- zinc-blende BeS [F-43m]: PBEsol average volume per atom 14.2 Å^3/atom
- AlScBi2O6 [R3], +1.5% biaxial strain in the (0001) plane: PET-OMAD-S (machine-learned potential) average volume per atom 12.5 Å^3/atom
- BaHfP2O8 [C2/m], -1.5% uniaxial strain along [001]: PET-OMat-S (machine-learned potential) average volume per atom 15.3 Å^3/atom
- Bi3Cd2Ca2K4Sb [Fmm2]: HSE06 ρ_calc 4.603 g cm⁻³, average nearest-neighbor distance 3.299 angstrom, length of lattice vector a 10.10 angstrom, b 10.11 angstrom, lattice parameter c 17.11 angstrom, mean nearest-neighbour (NN) distance of antimony for a coordination number of 4 3.074 angstrom
- AuCaAs [P6_3mc]: LDA average volume per atom 20.9 Å^3/atom
- Ta2AsP [Pmc2_1]: HISS theoretical bandgap 0.00 eV
- Al3Cu2Ti [Pm]: LDA average volume per atom 13.7 Å^3/atom
- HfZrCSe [P-6m2]: vdW-DF-C09 (remark: doubtful: it includes the strain energy of another functional's geometry) formation energy from the elements -1.35 eV atom⁻¹
- InCu5Sn2 [Amm2]: optB86b-vdW (remark: doubtful) electronic density of states near the Fermi level (within about 0.2 eV) 0.234 states/eV per atom
- AlPt5P [P4/mmm]: r²SCAN+SOC theoretical bandgap 0.00 eV
- SbInTe2 [R-3m]: PET-OMAD-S (machine-learned potential) average volume per atom 30.5 Å^3/atom
- AsSBr [P6_3mc]: PBEsol+D3(BJ) average volume per atom 22.3 Å^3/atom
- Pb2ZnBeAs4 [I-42m]: revTPSS electronic density of states near the Fermi level (within about 0.2 eV) 0.072 states/eV per atom
- rock-salt PbTe [Fm-3m], +2.25% uniaxial strain along [110]: r2SCAN (remark: doubtful) average ε∞ 22.47, long-wavelength index of refraction (isotropic average) 4.740 [experiment: unstrained PbTe (Fm-3m): electronic permittivity = 32.8, refractive index = 5.5 (at 10600 nm, 298 K)]
- BePbN2 [I-42d]: PBEsol VRH shear modulus G 81.11 GPa, E_Hill 204.8 GPa, elastic stiffness c11 216.2 GPa, elastic stiffness c12 114.7 GPa, elastic stiffness c13 106.3 GPa
- Ag2NaRbTe2 [P-3m1]: MACE-MPA-0 (machine-learned potential) formation energy from the elements -0.63 eV atom⁻¹
- AuNa3I2 [I4/mmm]: WC theoretical Eg (direct) 2.832 eV
- CdSiO3 [R-3]: PET-OMat-S (machine-learned potential) average volume per atom 10.8 Å^3/atom [experiment: CdSiO3 (P21/c): volume = 12.62 Å³/atom (293 K, diffraction)]
- L12 Ni3Mn [Pm-3m], on the lattice of Ni3Pd: WC magnetic moment 1.20 Bohr magnetons per atom [experiment: unstrained Ni3Mn (Cu3Au type (L1_2), Pm-3m): saturation moment per atom = 1.02 μB]
- GeSi3 [P-4m2]: HSE06 theoretical Eg (direct) 1.254 eV
- HfAuIn [F-43m], -1% biaxial strain in the (001) plane: r2SCAN ρ_calc 12.41 g cm⁻³, average nearest-neighbor distance 2.772 angstrom, shortest Au nearest-neighbour distance 2.772 angstrom, maximum distance from Au to its first-shell neighbors 2.772 angstrom, (001) out-of-plane strain 1.053 %
- GaPO4 [Cmcm], on the lattice of GaVO4: vdW-DF-C09 theoretical bandgap 1.98 eV [experiment: unstrained GaPO4 (P3121): band gap = 7.1 eV]
- NiFeMn2 [Pmm2], at 2 GPa: r2SCAN electronic density of states near the Fermi level (within about 0.2 eV) 1.048 states/eV per atom, average Fermi velocity 2.314 10⁵ m/s
- Ba2SrSnSe3S [Pm]: HSE06 formation energy from the elements -1.79 eV atom⁻¹